When a (010)-oriented SnSiO4 surface (P2_1/c) (thickness t = 6.8 Å) is calculated with HSE06 hybrid DFT, the calculated Eg^dir is 3.775 eV.
We ran AM05 on GaAlNAs (Pmm2) (remark: doubtful: the average over energy may be far from the value at the Fermi level itself, and can even change the other way) and found that its electronic DOS in a window of about ±0.4 eV centered on the Fermi energy is 0.143 states/eV per atom.
We ran HSE06@PBE on a (100)-oriented Mg4ZnO5 surface (C2/m) (thickness t = 17.2 Å) and found that its ionization potential is 5.66 eV.
When the (100) surface of D023 ZrAl3 (I4/mmm) (4.0 Å film) is calculated with r2SCAN meta-GGA, the electronic DOS in a window of about ±0.2 eV centered on the Fermi energy is 0.582 states/eV per atom.
When a (110)-oriented K2Zn6O7 surface (P4_2/mnm) (thickness t = 7.7 Å) is calculated with r2SCAN meta-GGA, the ⟨dNN⟩ is 1.993 angstrom, the slab thickness d between the centres of the outermost atoms is 6.356 angstrom and the minimum atomic pair distance r_min is 1.831 angstrom.
We ran DFT (PBEsol) on B2PN (P-4m2) and found that its compression modulus is 232 GPa.
We ran DFT (PBE) on Si substituting for Sb in half-Heusler ZrCoSb (F-43m) (1 in 8) (remark: doubtful) and found that its net spin magnetic moment per cell is 0.345 Bohr magnetons and its largest local spin magnetic moment μ_spin is 0.048 Bohr magnetons.
When the (001) surface of W2MoSiGe5 (C2) (13.5 Å film) is calculated with RPBE, the calculated band gap Eg is 0.00 eV.
When t-ZrO2 is calculated with r2SCAN meta-GGA, the volume is 11.3 Å³ per atom. When it is measured, the volume is 11.16 Å³/atom (diffraction).
When a (100)-oriented beta-NaFeO2-type MgSiN2 surface (thickness t = 5.3 Å) is calculated with DFT-LDA, the calculated Eg^dir is 2.324 eV. In the lab, MgSiN2 (Pna21) shows a smallest direct gap of 6.35 eV (film, optical transmittance).
When CuGaI4 (C2/m) is calculated with PET-OMAD-S (machine-learned potential) (remark: doubtful: it includes the strain energy of another functional's geometry), the formation energy is -0.40 eV atom⁻¹.
When a (11-20)-oriented HgMgSeTe surface (R3m) (thickness t = 13.5 Å) is calculated with PBE0@PBE, the calculated band gap Eg is 2.26 eV.